DFT results

| Formula | Symmetry | Case | measured | Method | Remark | Result |
|---|---|---|---|---|---|---|
| Nb2VMn3 | P4/mmm | - | - | MACE-MPA-0 (machine-learned potential) | - | formation enthalpy -0.2 eV/atom |
| Fe7CoN2 | I4/mmm | - | - | r2SCAN | doubtful: two programs disagree under PBEsol | average volume per atom 11 Å³ per atom |
| ordered Ga0.5Al0.5Te | P-6m2 | - | - | LDA | - | formation enthalpy -0.3 eV/atom |
| ZrSiC2 | P3m1 | (0001)-plane biaxial strain: +2.4% | - | AM05 | - | calculated direct gap Eg,dir 1.004 eV |
| KIrSe2 | R3m | - | - | r2SCAN | - | D_calc 7.003 g/cm3; average nearest-neighbor distance 2.705 Å; a 3.862 Å; c 21.44 Å; mean distance between the iridium site and the 6 closest atoms 2.533 Å |
| ordered Ge0.25Si0.75 | R-3 | [0001] axis strained uniaxially by -0.5% | - | r2SCAN | - | N(E) within ~0.2 eV of EF 0.073 states/eV per atom; energy difference ΔE with respect to the unstrained lattice 0.279 meV/atom; uniaxial stress σ (positive in tension) -0.873 GPa |
| ScIn2AuO6 | P-1 | - | - | r2SCAN | - | In–neighbour distance averaged over the 6 closest atoms 2.232 Å |
| Nb2Mo2CN2 | Imm2 | - | - | PBEsol | - | average volume per atom 11 Å³ per atom |
| CuAu-type CuInS2 | - | (100)-plane biaxial strain: +1% | - | PBEsol | - | lowest Γ-point phonon frequency excluding acoustic modes (imaginary reported as negative) 66.56 cm^-1 |
| BaRh2Sn2 | I4/mmm | - | - | HSE06 | without LO-TO splitting | ω_max(Γ) 224 cm^-1 |
| Pt5Ge | C2/m | - | - | PBEsol | - | N(E) within ~0.2 eV of EF 0.894 states/eV per atom; polycrystalline shear modulus in the Voigt-Reuss-Hill approximation 46.68 GPa; Young's modulus (Voigt–Reuss–Hill average) 131.7 GPa; Poisson's ratio (Hill) 0.411; vL (polycrystal) 4.008 km s⁻¹; polycrystalline transverse sound velocity 1.557 km s⁻¹ |
| Ge5SSe2Te2 | R3m | +1% biaxial strain in the (0001) plane | - | PET-OMat-S (machine-learned potential) | - | lowest Γ-point phonon frequency excluding acoustic modes (imaginary reported as negative) 33.70 cm^-1 |
| Co2N | Pnnm | +5.4% [010]/[100] shear strain | - | PBEsol+DMFT | - | largest paramagnetic-state d-shell local moment at long times 0.431 Bohr magnetons; maximum short-time (τ = 0) d-shell moment 1.619 Bohr magnetons; quasiparticle mass enhancement 1.691 |
| AgCu2Ga | P-6m2 | - | - | mBEEF | - | N(E) within ~0.2 eV of EF 0.217 states/eV per atom; average Fermi velocity 9.936 10⁵ m/s |
| Sr3In4O9 | R32 | - | - | SevenNet-l3i5 (machine-learned potential) | - | formation enthalpy -2.0 eV/atom |
| CdSn4Se5 | I4/m | - | - | HSE06 | - | calculated direct gap Eg,dir 0.390 eV |
| Ba2ZrTiO6 | Fm-3m | - | - | rigid-ion Morse (force field) | - | average volume per atom 14 Å³ per atom |
| CsFeF6 | R-3m | - | - | PBEsol | - | polycrystalline shear modulus in the Voigt-Reuss-Hill approximation 5.35 GPa; Young's modulus (Voigt–Reuss–Hill average) 14.20 GPa; C11 23.93 GPa; C12 10.12 GPa; C13 6.08 GPa; C33 31.27 GPa |
| WTaNbMo3 | Cmm2 | - | - | PET-MAD-S 1.6 (machine-learned potential) | - | polycrystalline shear modulus in the Voigt-Reuss-Hill approximation 80.95 GPa; Young's modulus (Voigt–Reuss–Hill average) 210.2 GPa; Poisson's ratio (Hill) 0.298; vL (polycrystal) 4.742 km s⁻¹; polycrystalline transverse sound velocity 2.542 km s⁻¹; elastic Debye temperature θD 332.2 K |
| Sc2ZrIn | P4/mmm | (001)-plane biaxial strain: -1% | - | mBEEF | - | average volume per atom 23 Å³ per atom |
| CdS | R3m | (0001)-plane biaxial strain: +0.75% | unstrained CdS (F-43m): volume = 24.81 Å³/atom (diffraction) | LDA | - | average volume per atom 24 Å³ per atom |
| Rb2NaInI4 | P2/m | (100)-plane biaxial strain: +1.5% | - | PBEsol | - | average volume per atom 43 Å³ per atom |
| La4S2TeSeH4 | C2/m | - | - | r2SCAN+D4 | - | harmonic mean of the directional hole effective masses 0.760 m0 |
| In2Sb2S3Se3 | R3m | - | - | rVV10 | without LO-TO splitting | ω_max(Γ) 255 cm^-1 |
| ordered GaP0.25Sb0.75 | Cm | (001)-plane biaxial strain: -0.8% | - | CHGNet 0.3.0 (machine-learned potential) | - | energy difference ΔE with respect to the unstrained lattice 0.417 meV/atom; average in-plane normal stress (+ tensile, − compressive) -0.314 GPa |
| Cr2SiMoC4 | P3m1 | - | - | PET-OMat-S (machine-learned potential) | without LO-TO splitting | ω_max(Γ) 749 cm^-1 |
| Zn2SiTe4 | I-42m | - | - | PBEsol | - | electron effective mass m* 0.53 m0 |
| LaCuGa2Al | I-4m2 | in the LaAgGa2Al lattice | - | r2SCAN | - | resistivity ρ at 300 K 25 μΩ-cm |
| MoVB4 | P6/mmm | - | - | OFR2 | - | N(E) within ~0.2 eV of EF 0.403 states/eV per atom |
| Cd4MgS4Se | R3m | - | - | PBEsol | - | lowest Γ-point phonon frequency excluding acoustic modes (imaginary reported as negative) 28.23 cm^-1 |
| CdHg5Te6 | P3m1 | -1.6% uniaxial strain along [0001] | - | Stillinger-Weber (force field) | - | average volume per atom 34 Å³ per atom |
| BaSrSn2Te4 | P2/m | - | - | rev-vdW-DF2 | - | harmonic mean of the directional hole effective masses 0.298 m0 |